We ran PBEsol on wurtzite ZnS in P63mc and found that its theoretical smallest direct gap is 2.155 eV. Experimentally, it has a band gap of 3.91 eV (2H, 2 K, gap at Gamma).
When L12 YPd3 in Pm-3m is calculated with PBEsol, the elastic constant C44 is 80.49 GPa, the Poisson's ratio (Hill average) is 0.310, the longitudinal speed of sound in a polycrystal is 4.786 km/s, the transverse speed of sound in a polycrystal is 2.512 km/s and the elastic Debye temperature is 327.4 K. Experimentally, YPd3 (Pm-3m) has a Debye temperature of 312 K (polycrystal, calorimetric, low-temperature specific heat).
We ran r2SCAN on tetragonal C1 N1 Nb1 Zr1 in P4mm (+3% strain applied along the [001] axis) and found that its theoretical band gap is 0.00 eV.
When Ge3Si3N8 in P3 (+3% biaxial strain in the (11-20) plane) is calculated with PET-OMAD-S (machine-learned potential), the volume is 11.9 Å³/atom.
When monoclinic Bi1 Cd1 Cl1 O2 in P2_1/m (-1% strain applied along the [001] axis) is calculated with MACE-MPA-0+D3(BJ) (machine-learned potential), the volume is 19.0 Å³/atom. In the lab, unstrained Bi1 Cd1 Cl1 O2 (P21/m) shows a volume of 18.65 Å³/atom (293 K, diffraction).
We ran PET-MAD-S 1.6+D3(BJ) (machine-learned potential) on rhombohedral Be1 Cd1 S1 Se1 in R3m (remark: without LO-TO splitting) and found that its top optical phonon is 607 cm-1.
When α-MoB2 in P6/mmm (-1% biaxial strain in the (0001) plane) is calculated with BLYP, the density of states within about 0.2 eV of the Fermi level is 0.554 states/eV per atom, the mean Fermi velocity is 5.814 10⁵ m/s, the energy relative to the unstrained cell is 3.208 meV/atom and the mean in-plane stress, positive in tension is -5.527 GPa.
When trigonal Al1 B1 N2 in P3m1 (+1.5% biaxial strain parallel to (0001)) is calculated with GW (G₀W₀@LDA), the theoretical band gap is 5.95 eV.
We ran PBE+D3(BJ) on trigonal Au1 In1 S1 Se1 in P3m1 and found that its volume is 26.0 Å³/atom.
When AuO2 in Fmmm (-3% biaxial strain in the (001) plane) is calculated with r2SCAN+rVV10, the density of states within about 0.2 eV of the Fermi level is 0.762 states/eV per atom, the mean Fermi velocity is 2.476 10⁵ m/s, the energy relative to the unstrained cell is 17.82 meV/atom and the mean in-plane stress, positive in tension is -5.995 GPa.
We ran PBEsol on Mg4GeSiO8 in P3m1 (on the lattice of Mg4SnSiO8) and found that its hole mass (harmonic mean over directions) is 3.971 m_e.
We ran SevenNet-l3i5 (machine-learned potential) on anti-ThCr2Si2-type La2BiO2 and found that its volume is 23.9 Å³/atom.
We ran PET-OMat-S (machine-learned potential) on trigonal Cr1 Hf2 N3 in P-3m1 (remark: not the ground state) and found that its elastic constant C44 is 167.6 GPa, its Poisson's ratio (Hill average) is 0.257, its longitudinal speed of sound in a polycrystal is 6.116 km/s, its transverse speed of sound in a polycrystal is 3.498 km/s and its elastic Debye temperature is 526.4 K.
We ran PBE on a sheet of NbSTe (on the lattice of PtSTe) and found that its density of states within about 0.2 eV of the Fermi level is 1.193 states/eV per atom.
We ran PET-OMat-S (machine-learned potential) on monoclinic Bi2 Ni3 Sn2 in C2/m (-2% biaxial strain parallel to (010)) and found that its energy relative to the unstrained cell is 5.365 meV/atom and its mean in-plane stress, positive in tension is -2.272 GPa.
When tetragonal lead zirconate in P4mm (+2% biaxial strain parallel to (001)) is calculated with PW91, the mean electron mass is 0.34 m_e.
When tetragonal Ir2 Ta1 Ti1 in P4/mmm is calculated with PBEsol, the density is 16.87 g/cm³, the mean distance to the nearest neighbour is 2.684 Å, the lattice constant a is 2.892 Å, the lattice constant c is 7.218 Å and the mean distance from the Ti site to its 12 nearest neighbours is 2.723 Å.
We ran PW91 on rhombohedral Hg2 Mg3 S4 Se1 in R3m ((0001) plane strained biaxially by +2%, remaining dimensions unchanged) and found that its hole mass (harmonic mean over directions) is 0.244 m_e, its energy relative to the unstrained cell is 7.923 meV/atom and its mean in-plane stress, positive in tension is 2.395 GPa.
We ran PBE+D3(BJ) on cubic carbon in Fd-3m (+2% biaxial strain parallel to (001)) and found that its volume is 5.8 Å³/atom. When unstrained C (Fd-3m) is measured, the volume is 5.67 Å³/atom (323 K, diffraction).
We ran PET-OMat-S+D3(BJ) (machine-learned potential) on monoclinic ordered InSb0.4As0.6 in C2 and found that its energy of formation is -0.11 eV/atom.
We ran r2SCAN0 on hexagonal mercury sulfide in P6_3mc and found that its theoretical band gap is 1.17 eV. As measured, HgS (hexagonal, P3121) has a band gap of 2.0 eV (300 K).
When orthorhombic La1 Li1 P2 Sn1 in Pmmm (with the lattice vectors of LiLaPbP2) is calculated with PBEsol, the mean distance to the nearest neighbour is 2.693 Å and the mean distance from the Sn site to its 8 nearest neighbours is 2.894 Å.
When tetragonal Co3 Fe2 Pt3 in P-4m2 (-1.6% biaxial strain parallel to (001)) is calculated with CHGNet 0.3.0 (machine-learned potential), the volume is 12.9 Å³/atom.
We ran MACE-MPA-0 (machine-learned potential) on Sn3SiC4 in Amm2 (Imm2 order) and found that its bulk modulus is 153 GPa.